Simulation summary

VRuNb₂O₈ (No. 71), (001) plane strained biaxially by +1% by MACE-MPA-0 (machine-learned potential) → ΔE vs. the undeformed cell 3.343 meV/atom, average of the two in-plane principal stresses (tension taken as positive) 4.572 GPa
Co3ZnSi5 (P3m1), +3.6% biaxial strain in the (0001) plane by PET-OMAD-S (machine-learned potential) → ΔE vs. the undeformed cell 27.35 meV/atom, average of the two in-plane principal stresses (tension taken as positive) 9.222 GPa
Ag₃Cu₂Cl₅ (No. 12), (010) plane strained biaxially by -3% by DFT (PBEsol) (remark: doubtful) → lattice strain perpendicular to the (010) planes 2.093 %
Al₂NP (No. 156) by r2SCAN meta-GGA → bulk elastic modulus 122 GPa
Cs₄As₃Cl₃ (No. 8), (001) plane strained biaxially by -2% by r2SCAN meta-GGA → a-axis lattice constant 10.13 Å, unit cell dimension b 8.841 Å, unit cell dimension c 9.614 Å, volumetric mass density 3.476 g/cm³, average nearest-neighbour interatomic distance 3.068 Å, distance from chlorine to the closest atom in its first coordination shell 3.344 Å
Al₃AgSn (No. 8) by DFT (PBEsol) → a-axis lattice constant 5.244 Å, unit cell dimension b 3.046 Å, unit cell dimension c 11.68 Å, volumetric mass density 5.499 g/cm³, average nearest-neighbour interatomic distance 2.807 Å, lattice angle β of the conventional cell 95.37 deg
YScAlN₃ (No. 156), (0001) plane strained biaxially by +0.5% by MACE-MPA-0 (machine-learned potential) → atomic volume 11.6 A^3/atom
Ba₂ZrTiO₆ (No. 225), +4.5% biaxial (001) strain at constant perpendicular cell length by DFT (PBE) → ΔE vs. the undeformed cell 55.56 meV/atom, average of the two in-plane principal stresses (tension taken as positive) 12.83 GPa
TiZrN₂ (No. 123) by PET-OMat-S (machine-learned potential) → Voigt–Reuss–Hill shear modulus 134.7 GPa, aggregate Young's modulus Y (VRH) 343.5 GPa, c11 425.9 GPa, c12 202.5 GPa, c13 133.1 GPa, c33 503.6 GPa
double perovskite Rb₂AgSbBr₆ by r2SCAN meta-GGA → hole effective mass (harmonic mean over directions) 0.339 mₑ
C40 molybdenum disilicide by BLYP → atomic volume 14.3 A^3/atom; vs measured: MoSi2 (I4/mmm): volume = 13.42 Å³/atom (diffraction)
TaMo₇ (No. 12) by DFT (PBEsol) → density of states N(E) averaged over approximately EF ± 0.2 eV 0.547 states/eV per atom
ZrHf2NbSi4 (Pmmm) by MACE-MPA-0 (machine-learned potential) → E_form -0.44 eV atom⁻¹
Ta₅TiC₃Si₃ (No. 8) by DFT (PBEsol) → atomic volume 13.6 A^3/atom
Fe₂IrPd (No. 123) by r2SCAN meta-GGA → magnetization M 0.00 Bohr magnetons per atom
Ga₂BiSe₄ (No. 126) by r2SCAN meta-GGA → a-axis lattice constant 7.872 Å, unit cell dimension c 12.64 Å, volumetric mass density 5.635 g/cm³, average nearest-neighbour interatomic distance 2.503 Å